How well do first-principles methods describe xenotime YbPO4?

Lattice thermal conductivity at 300 K. Calculations give 13 W/(m K) with r2SCAN meta-GGA. In the lab it is 11.71 W/(m K) (thermal conductivity, polycrystal, 98% dense, 293 K, from thermal diffusivity and specific heat).

Formation energy. Calculations give -2.864 eV/atom with rVV10, -2.815 eV/atom with DFT (PBEsol), -2.92 eV/atom with MS2, -3.1 eV/atom with DFT-LDA, -2.698 eV/atom with DFT (PBE), -3.18 eV/atom with r2SCANh, -3.131 eV/atom with HSEsol, -3.079 eV/atom with r2SCAN meta-GGA, -2.866 eV/atom with vdW-DF2, -2.781 eV/atom with PBE+D3, -3.017 eV/atom with PBE0, -3.015 eV/atom with HSE06 hybrid DFT, -3.116 eV/atom with HSE06+D3 and -2.688 eV/atom with revPBE+D3. Measurements give -1937 kJ/mol, or -3.346 eV/atom (formation enthalpy, powder, 298 K, oxide-melt drop solution calorimetry).

Lattice constant a. Calculations give 6.844 Å with PBE0, 6.804 Å with r2SCAN+D4, 6.87 Å with revTPSS, 6.816 Å with r2SCANh, 6.861 Å with rev-vdW-DF2, 6.802 Å with r2SCAN+D3, 6.834 Å with DFT (PBEsol), 6.823 Å with r2SCAN meta-GGA, 6.935 Å with DFT (PBE), 6.858 Å with optB86b-vdW, 6.855 Å with HSE06 hybrid DFT, 6.744 Å with DFT-LDA, 7.045 Å with RPBE and 6.801 Å with r2SCAN0. Measurements give 6.816 Å (tetragonal).